Simulation summary

compound & symmetry & functional & result & measured \\
\hline
NaLa2BiO6 & P21/c & r2SCAN shifted to the HSE06 gap & refractive index at 589 nm (at 18° from c) 2.06; refractive index at 589 nm (along b) 2.09; refractive index at 589 nm (at 16° from a) 2.10 & - \\
GeO2 & Pna21 & r2SCAN shifted to the HSE06 gap & refractive index at 589 nm (along a) 1.62; refractive index at 589 nm (along b) 1.64; refractive index at 589 nm (along c) 1.62 & GeO2 (P3121): refractive index = 1.735 (at 589 nm, along c, polarizing microscope); GeO2 (α-quartz type, P3121): refractive index = 1.695 (in the basal plane) \\